Computed values

Within rSCAN, Ti2Se3Te (P-6m2) is found to have a calculated band gap of 0.0 eV.
Within HSE06+D3, Te2Se (R3m) is found to have a calculated band gap of 0.8 eV.
P (Pa-3) (at 6 GPa) was studied in HSEsol, where its calculated band gap equals 0.0 eV. Experimentally, P (orthorhombic black phosphorus (A17), Cmce) at ambient pressure has a band gap of 0.35 eV.
LiTiPtGa (No. 216) was studied in HSE12s, where its calculated band gap equals 1.6 eV.
LaLuO<sub>3</sub> (No. 156) (uniaxially strained by +1.5% along [11-20]) was studied in r²SCAN, where its calculated band gap equals 4.5 eV. Measurements on unstrained LaLuO3 (perovskite, Pnma) find an optical gap of 5.6 eV.
Ba<sub>2</sub>CaCu<sub>2</sub>Tl<sub>2</sub>O<sub>8</sub> (No. 139) (at 4 GPa) was studied in r2SCAN+rVV10, where its calculated band gap equals 0.0 eV.
Within r²SCAN, Ni2AgCu2Al5 (C2/m) (+2.4% biaxial strain in the (010) plane) is found to have a calculated band gap of 0.0 eV.
Within HSE, LuFeGe<sub>2</sub> (No. 63) is found to have a calculated band gap of 0.0 eV.
Within LDA, NbS<sub>2</sub> (No. 166) (-1.2% isotropic strain within the (0001) plane) is found to have a calculated band gap of 0.0 eV. Experimentally, unstrained NbS2 (phase not stated) has a band gap of 0 eV (a metal, no gap).
Within WC, Na<sub>3</sub>Tl<sub>3</sub>Ga<sub>2</sub>N<sub>6</sub> (No. 174) is found to have a calculated band gap of 0.0 eV.
Within GGA-PBEsol, HfSi<sub>3</sub>C<sub>2</sub>Ge<sub>2</sub> (No. 115) is found to have a calculated band gap of 0.0 eV.
Within evGW0@r2SCAN, Li<sub>4</sub>Sr<sub>4</sub>Bi<sub>3</sub>Sb (No. 107) (under uniaxial strain of +1.5% in the [100] direction, other dimensions fixed) is found to have a calculated band gap of 1.4 eV.
Within r²SCAN, TiWPd<sub>2</sub>Si<sub>2</sub> (No. 11) (at the lattice parameters of TiWNi<sub>2</sub>Si<sub>2</sub>) is found to have a calculated band gap of 0.0 eV.
Within PBEsol+DMFT, Ni<sub>9</sub>AuSi<sub>2</sub> (No. 123) is found to have a calculated band gap of 0.0 eV.
Within DD-PBE0, Ba<sub>3</sub>SiS<sub>4</sub>O (No. 160) (at 1.5 GPa) is found to have a calculated band gap of 4.5 eV.
CaCuPH (No. 186) was studied in HSE, where its calculated band gap equals 0.0 eV.